Simulation summary

When Hf4CO (#25) is calculated with PBEsol, the ΔHf is -1.24 eV per atom.
When InAl2BP4 (#8) is calculated with LAK, the electron band mass is 0.38 m₀.
We ran HSEsol on Ba2AgTl4Al3 (#115) and found that its average volume per atom is 26.5 Å^3/atom.
As measured, unstrained Li2AuSb (F-43m) has a volume of 16.71 Å³/atom (diffraction). We ran SevenNet-l3i5 (machine-learned potential) on Li2AuSb (#216) (-0.75% uniaxial strain along [110]) and found that its average volume per atom is 18.1 Å^3/atom.
When Zr4FeNiAs2 (#6) is calculated with r2SCAN, the ΔHf is -0.79 eV per atom.
We ran TASK on Ag2InGaO4 (#164) and found that its theoretical VBM–CBM gap is 1.45 eV.
When Pd2CuSn (Pmmn) is calculated with LDA, the density of states N(E) averaged over approximately EF ± 0.2 eV is 0.405 states/eV per atom.
We ran r2SCAN on Mo3Co4Sn2 (#164) and found that its density of states N(E) averaged over approximately EF ± 0.2 eV is 0.555 states/eV per atom, its spin polarization ratio near the Fermi energy is 23.20 % and its largest single-site spin moment (m_max) is 1.624 μ_B.